Simulation summary

| Compound | Symmetry | Case | Method | Remark | Result | experiment |
|---|---|---|---|---|---|---|
| TaWTe4 | P-6m2 | - | optB88-vdW | - | N(E) within ~0.2 eV of EF 0.498 states/eV per atom | - |
| aluminum antimonide | F-43m | +1.6% uniaxial strain along [110] | PET-MAD-S 1.6 (machine-learned potential) | without LO-TO splitting | top zone-centre optical mode 305 cm^-1 | unstrained AlSb (F-43m): highest zone-centre phonon = 319 cm⁻¹ (infrared reststrahlen reflectivity) |